Simulation summary

1. InGaZnO4 in a low-density amorphous state at 5.24 g/cm³, O atom (bonded to 1 In, 1 Ga and 1 Zn; 2.72 Å from the defect) at interstitial H (charge +1; as a hydroxyl; nearest metals Ga at 2.4 Å, Zn at 2.4 Å, In at 3.1 Å, Ga at 3.3 Å and Ga at 3.3 Å): DFT (r2SCAN) (remark: such values missed their lab check; a learned potential made the glass) quadrupole coupling C_Q of ¹⁷O 4.83 MHz, field-gradient asymmetry η 0.80
2. substrate-free HfO2 film 5 cation layers thick, cut parallel to the (101) plane of the tetragonal P42/nmc crystal, indexing cell 3.6 Å × 3.6 Å × 5.2 Å, H2O uptake of 6 per 45 Å² per side: one-shot HSE06 on r2SCAN+rVV10 orbitals and geometries (remark: the same calculation in r2SCAN+rVV10 missed its lab check) surface energy (mean of both faces, relative to the crystal and free H2O at 0 K) -0.59 J/m2, energy change from the bare film (per H2O taken up, negative if favorable) -0.835 eV
3. SiN adsorbed on Si-terminated NbSi2(10-12): RPBE//rev-vdW-DF2 (remark: the same calculation in rev-vdW-DF2 missed its lab check) formation energy (against NH3(g), SiH4(g) and H2(g)) -0.42 eV
4. tetragonal Sn4IrLi [#140]: DFT (r2SCAN) lattice constant a 6.624 Å, lattice constant c 11.398 Å; vs measured: a = 6.556, c = 11.286 Å (diffraction)
5. cubic Pt [#225], interstitial F atom at an intrinsic stacking fault (ISF) on (111): PBEsol on r2SCAN geometries (remark: not checked against measurements) segregation energy (on the lowest site in the fault, negative if bound) -0.847 eV
6. the gas-phase dissociative ionization e⁻ + AsH2Br → AsHBr + H⁺ + 2 e⁻: B2GP-PLYP-D3(BJ)//ωB97X-D3(BJ) (remark: not checked against measurements) thermochemical threshold energy at 0 K 16.42 eV
7. a-InGaZnO (In:Ga:Zn = 4:2:3), Zn atom (bonded to 4 O; 2.90 Å from the defect) at interstitial H (charge -1; as a hydroxyl; nearest metals Zn at 2.5 Å, In at 2.5 Å, In at 2.5 Å, In at 2.7 Å and Zn at 2.9 Å): DFT (r2SCAN) (remark: not checked against measurements; a learned potential made the glass; it may ionize in a larger cell; metals trap two of the electrons, and in HSE06 such forms are almost never as stable as charge +1; without the cell's charged background, about 0.2 eV higher per unit of positive charge; with the core hole its sign may differ) initial-state Zn 1s binding-energy shift (relative to its element's mean in the defect-free film) 0.00 eV, initial-state Zn 1s binding-energy shift (relative to the same atom without the defect) -0.30 eV
8. scission of surface-bound CH3C(O)2CC(C)O into surface-bound CH3C(O)O and CC(C)O on Mo(110): rev-vdW-DF2 (remark: this method missed its lab check) activation barrier from the adsorbed reactant 0.61 eV
9. the gas-phase abstraction Ru(CH2CHCHCH2)(PhEt) + Cl → Ru(cyclo[C(CH2CH2)CHCHCHCHCH])(CH2CHCHCH2) + HCl, PhEt: ethylbenzene: r2SCAN-D4//ωB97X-D3(BJ) (remark: the same calculation in ωB97M-V missed its lab check on activation energies; the saddle lies below the separated products) activation enthalpy at 298 K (from separated reactants, doublet path) -46.5 kJ/mol
10. tetragonal NbAs [#109], unsupported 0.59-nm-thick nanosheet with (001) faces, made, thickness: 4 atomic layers, termination: asymmetric (Nb on top), top-side adsorbate: ordered O at 8.3 atoms/nm², temperature: 300 K, transport axis: in-plane <100> with the lower conductance: RPBE on rescaled r2SCAN geometries (remark: not checked against measurements) ballistic conductance per width 2.88 G₀/nm, ballistic conductance per cross-sectional area 0.376 ×10¹⁵ S/m², ratio to the bulk's ballistic conductance per area 7.03, ratio to the bulk's conductivity (at the same constant relaxation time) 5.74, ratio to the clean film's ballistic conductance (along the same crystal direction) 1.04
11. Ge DB backed by three Ge atoms near the Ge(001)/GeO2 interface, interface model 2, z = 2.3 Å into Ge, with z = 0 at interface 1: DFT (r2SCAN) (remark: one site in one model; one charge is only metastable; the same calculation in HSE06 failed its lab check on Si and SiC) transition level above valence band of Ge (+1/0) -0.43 eV, transition level above valence band of Ge (0/-1) -0.21 eV
12. Zn(C6H5O7)(H2O)3⁻ (aq), octahedral, singlet, ligand bound by 1 alcohol OH and 2 carboxyl O, protonated at coordinated alcohol O; ligand, in any protonation state: citrate: ωB97M-V/SMD//B3LYP-D4 with no outer waters intrinsic atomic orbital charge on Zn 1.56 e, intrinsic atomic orbital charge on the citrate ligand -2.76 e, mean intrinsic atomic orbital charge per water ligand 0.06 e, intrinsic atomic orbital charge on the most positive H 0.434 e
13. GaAl7N8 [Cm], interstitial Ni, an ordered alloy: DFT (r2SCAN) (remark: a lower state may be missing) unpaired electrons (charge +2) 2, unpaired electrons (charge +1) 1, unpaired electrons (charge 0) 0.0, unpaired electrons (charge -1) 1, unpaired electrons (charge -2) 0.0, local moment on the Ni atom (charge +2, in its PAW sphere) 1.36 μB
14. gaseous OsS⁺, sextet, cation of: osmium monosulfide: ωB97M-V//ωB97X-D3(BJ) (remark: the doublet is spin-contaminated, so the true gap may differ much; a ground state's spin is unsure) electronic energy of the doublet relative to the sextet 0.35 eV
15. hydroxylated ZrO2(-111) in the monoclinic phase, with 4.5 bridging OH/nm², reaction [C5H7O2]* + Ru(tmm)(CO)3 → [C5H7O2]Ru(tmm)(CO)2* + CO (Ru(tmm)(CO)3 = tricarbonyl(trimethylenemethane)ruthenium) at a full inhibitor layer of acetylacetone (enol) (bound by Hacac + OH* → C5H7O2* + H2O; 3.0 per nm²), 1.33 nm² surface unit cell: HSE06-D3(BJ)//r2SCAN+rVV10 (remark: not checked against measurements; from a constrained structure, not a true saddle) transition-state energy (relative to the separated reactants) 4.67 eV, activation barrier (from the adsorbed state) 5.17 eV
16. amorphous SiO2 surface with 4.1 fluorine atoms per square nanometer, etch step (*O)SiF3 + CF2(g) → SiF3-CF2-*O (CF2 inserting into the Si-O back bond; once the site has reacted with 1 HF), at a site with one Si that starts bonded to F at 1.56, F at 1.57, F at 1.57 and O at 1.61 Å, whose 1.61 Å bond breaks, 1.45 nm² cell: transition-state theory on HSE06-D3(BJ)//r2SCAN+rVV10 with a CCSD(T) cluster correction (remark: r2SCAN+rVV10 missed its lab check on barriers; one patch of a glass that a learned potential made; one site of one small amorphous model; the surface is metastable, as it has a lower form) log10 of the rate of crossing the barrier in s⁻¹ (from the gas at 1 Torr, per free site, 25 °C) -14.1, log10 of the rate of crossing the barrier in s⁻¹ (from the gas at 1 Torr, per free site, 250 °C) -8.0, log10 of the rate of crossing the barrier in s⁻¹ (from the gas at 1 Torr, per free site, 600 °C) -4.6, log10 of the rate constant of crossing the barrier in s⁻¹ (from the adsorbed state, 25 °C) -6.1, log10 of the rate constant of crossing the barrier in s⁻¹ (from the adsorbed state, 250 °C) 0.6
17. gaseous CoOCl, name: chlorooxocobalt: PBE0-D3(BJ)//ωB97X-D3(BJ) (remark: not checked against measurements) vertical electron affinity 2.67 eV, adiabatic electron affinity 2.69 eV, anion vertical detachment energy 2.78 eV
18. substitutional nitrogen impurity (N_O) in amorphous In-Ga-Zn-O of composition In:Ga:Zn = 4:1:1, on O site, pre-defect bond distances to Ga/In/In = 1.82/2.11/2.17 Å: HISS (remark: a learned potential made the glass; not checked against measurements, and a related check on crystals missed; a single hole may be bound too weakly; one site in one model) effective correlation energy U 0.84 eV
19. an adlayer of SiCl on Si-terminated PtSi(011) (axes b < a < c), 1.58 nm² cell: RPBE//rev-vdW-DF2 (remark: not checked against measurements; the surface itself rearranges) mean formation energy per adsorbate (7.6 per nm², against SiH4(g), HCl(g) and H2(g)) -0.66 eV
20. SiCl4(ads) → SiCl3(ads) + Cl(ads) on the Rh(111) surface: harmonic transition-state theory on r2SCAN+rVV10//rev-vdW-DF2 (remark: the same calculation in rev-vdW-DF2 missed its lab check on barriers; the saddle is mainly another motion than the bond's breaking; the slab's lower magnetic state isn't used) log10 of the forward rate constant in s⁻¹ (200 °C) 9.6, log10 of the forward rate constant in s⁻¹ (300 °C) 10.1, log10 of the forward rate constant in s⁻¹ (400 °C) 10.4, log10 of the backward rate constant in s⁻¹ (300 °C, per site at unit coverages) -7.7, log10 of the reaction probability per collision from the gas (300 °C) 0.0
21. YAu [Cmcm], r2SCAN structure, axes a < c < b: r2SCAN + spin-orbit coupling mean Fermi velocity 4.30 ×10⁵ m/s
22. isolated system of one neutral vanadium atom and one neutral indium atom, lowest-energy state found, with respect to the isolated atoms: scalar-relativistic MP2 (remark: not checked against measurements) interaction energy (2.4 Å apart) -0.621 eV
23. cubic AlAs [#216], Shockley partial with its Burgers vector at 90° to the dislocation line, Burgers vector 1/6⟨112⟩, line along ⟨110⟩, glide plane (111), core structure: glide set, with the single-period reconstruction, dipole array with cores 20 Å apart: HSE06 on r2SCAN geometries (remark: the same calculation in r2SCAN missed its lab check; the cell has little or no gap, so it may not be converged) core energy above that of the lowest structure in r2SCAN (mean of the Al and As cores) 0.055 eV/Å
24. tetragonal Mo5Ge3 [#140], at the r2SCAN equilibrium geometry: r2SCAN + Boltzmann transport with a constant mean free path (remark: not checked against measurements) transverse orbital magnetoresistance Δρ/ρ (averaged over three axes, with field times mean free path at 100 T nm) 2.6 %, transverse orbital magnetoresistance Δρ/ρ (averaged over three axes, with field times mean free path at 1000 T nm) 61 %, longitudinal orbital magnetoresistance Δρ/ρ (averaged over three axes, with field times mean free path at 100 T nm) 1.5 %, longitudinal orbital magnetoresistance Δρ/ρ (averaged over three axes, with field times mean free path at 1000 T nm) 22 %